{"formula": "sodium magnesium fluoride (NaMgF3)", "sg": "#62", "xc": "revPBE+D3", "elastic modulus C33 [GPa]": 114, "elastic modulus C44 [GPa]": 39.0, "elastic modulus C66 [GPa]": 43.5}
{"formula": "niobium tin carbide MAX phase", "xc": "r2SCAN", "elastic modulus C66 [GPa]": 78.6}
{"formula": "InBr", "sg": "Cmcm", "experimental value": "static permittivity = 34.7", "xc": "revPBE+D3", "total (electronic + ionic) dielectric constant": 34.7}
{"formula": "BrFeO5Te2", "sg": "#14", "xc": "PBE", "calculated VBM–CBM gap [eV]": 1.02}
{"formula": "wurtzite BeO", "sg": "P63mc", "experimental value": "zone-centre LO phonon = 1085 cm⁻¹ (wurtzite, single crystal, A1)", "xc": "r2SCANh", "NAC-corrected ω_max at Γ [cm-1]": 1126}
{"formula": "S11Ta2Tl4", "sg": "#2", "xc": "HSE06", "calculated Eg^dir [eV]": 2.41}
{"formula": "CrO6Sc3", "sg": "#148", "xc": "LAK", "m_spin(Cr) [μ_B]": 2.47}
{"formula": "uranium trisilicide (USi3)", "sg": "#221", "experimental value": "formation enthalpy = -31.6 kcal/mol (298 K)", "xc": "revPBE", "formation enthalpy [eV atom⁻¹]": -0.37}
{"formula": "cubic gallium nitride", "experimental value": "zone-centre LO phonon = 740 cm⁻¹ (zincblende, 298 K, Raman)", "xc": "PBE", "NAC-corrected ω_max at Γ [cm-1]": 691, "zone-centre longitudinal optic mode frequency [cm-1]": 691}
{"formula": "antimonselite (antimony triselenide)", "case": "on the r2SCAN+rVV10 structure", "experimental value": "smallest direct gap = 1.17 eV (orthorhombic, 298 K)", "xc": "QSGW", "calculated Eg^dir [eV]": 1.64}
{"formula": "Heusler GaNi2Ti", "experimental value": "formation enthalpy = -170 kJ/mol (298 K, direct reaction calorimetry)", "xc": "LDA", "formation enthalpy [eV atom⁻¹]": -0.60}
{"formula": "chalcopyrite ZnSnP2", "sg": "I-42d", "xc": "revPBE", "elastic modulus C33 [GPa]": 96.6, "elastic modulus C44 [GPa]": 49.2, "elastic modulus C66 [GPa]": 48.9}
{"formula": "sillenite bismuth silicon oxide", "xc": "PBEsol", "formation enthalpy [eV atom⁻¹]": -1.42}
{"formula": "carobbiite (potassium fluoride)", "experimental value": "static permittivity = 5.46 (tabulated)", "xc": "RPBE", "total (electronic + ionic) dielectric constant": 7.8}
{"formula": "FeSi-type cobalt monosilicide", "experimental value": "formation enthalpy = -24 kcal/mol (FeSi type)", "xc": "rVV10", "formation enthalpy [eV atom⁻¹]": -0.49}
{"formula": "copper aluminate spinel", "xc": "revPBE+D3", "calculated VBM–CBM gap [eV]": 0.00}
{"formula": "AuCdCsS2", "sg": "#67", "experimental value": "volume = 27.93 Å³/atom (diffraction)", "xc": "r2SCAN+rVV10", "cell volume per atom [Å3/atom]": 27.6}
{"formula": "manganese tungstate (MnWO4)", "sg": "#13", "xc": "HSE06+D3", "remark": "D3 may have made this false", "NAC-corrected ω_max at Γ [cm-1]": 920}
{"formula": "AlO8Te2V", "sg": "#14", "experimental value": "volume = 13.05 Å³/atom (298 K, diffraction)", "xc": "SCAN", "cell volume per atom [Å3/atom]": 12.9}
{"formula": "hcp holmium", "sg": "#194", "experimental value": "a = 3.578 Å (hcp)", "xc": "vdW-DF3-opt2", "unit cell dimension a [Å]": 3.538, "c-axis length [Å]": 5.508}
{"formula": "Sb2O3", "sg": "Fd-3m", "experimental value": "optical gap = 4.0 eV (roughly, for indirect transitions, at an unstated temperature, by optical measurements)", "xc": "MS2", "calculated VBM–CBM gap [eV]": 3.32}
{"formula": "dhcp La", "sg": "P63/mmc", "xc": "optB86b-vdW", "magnetic moment [μB per atom]": 0.00}
{"formula": "CeVO4", "sg": "I41/amd", "experimental value": "volume = 14.62 Å³/atom (diffraction)", "xc": "optB86b-vdW", "cell volume per atom [Å3/atom]": 14.4}
{"formula": "alpha-Ti", "sg": "P63/mmc", "experimental value": "longitudinal speed of sound = 6070 m/s (298 K), transverse speed of sound = 3.1 km/s (iodide titanium crystal bar), Debye temperature = 420 K (α, calorimetric)", "xc": "RPBE", "longitudinal sound velocity [km/s]": 6.18, "vT [km/s]": 3.29, "Debye characteristic temperature [K]": 418}
{"formula": "B1 silver bromide", "experimental value": "shear modulus = 8.8 GPa, Young's modulus = 24.7 GPa, Poisson's ratio = 0.399, C11 = 56.3 GPa (bromyrite, single crystal, 299 K), C12 = 32.7 GPa (NaCl type, single crystal, 300 K, adiabatic)", "xc": "r2SCANh", "modulus of elasticity in shear (isotropic) [GPa]": 10.3, "effective isotropic Young modulus Y [GPa]": 28.8, "isotropic Poisson ratio ν": 0.392, "elastic modulus C11 [GPa]": 65.1, "elastic modulus C12 [GPa]": 34.3, "elastic modulus C13 [GPa]": 34.3}
{"formula": "indium(I) iodide (InI)", "sg": "#63", "experimental value": "a = 4.75, b = 12.76, c = 4.91 Å (diffraction, on the paper's own axes)", "xc": "r2SCANh", "unit cell dimension a [Å]": 4.882, "length of lattice vector b [Å]": 12.898, "c-axis length [Å]": 4.827}
{"formula": "Mo3O8Zn2", "sg": "#186", "experimental value": "a = 5.784, c = 9.9 Å (293 K, diffraction)", "xc": "BLYP", "unit cell dimension a [Å]": 5.881, "c-axis length [Å]": 10.160}
{"formula": "strontium nitrate (Sr(NO3)2)", "sg": "#205", "experimental value": "volume = 13.09 Å³/atom (diffraction)", "xc": "B3LYP", "cell volume per atom [Å3/atom]": 13.8}
{"formula": "zinc-blende ZnS", "sg": "#216", "experimental value": "formation enthalpy = -205.98 kJ/mol, or -1.0674 eV/atom (sphalerite, 298.15 K)", "xc": "BLYP", "formation enthalpy [eV atom⁻¹]": -0.88}
{"formula": "thorium oxysulfide (ThOS)", "sg": "#129", "xc": "r2SCAN", "formation enthalpy [eV atom⁻¹]": -3.36}
{"formula": "Cr2GaC", "sg": "P63/mmc", "experimental value": "a = 2.88, c = 12.61 Å", "xc": "r2SCAN+D4", "unit cell dimension a [Å]": 2.953, "c-axis length [Å]": 12.424}
{"formula": "CsSCN", "sg": "Pnma", "experimental value": "volume = 26.31 Å³/atom (diffraction)", "xc": "revPBE+D3", "cell volume per atom [Å3/atom]": 27.7}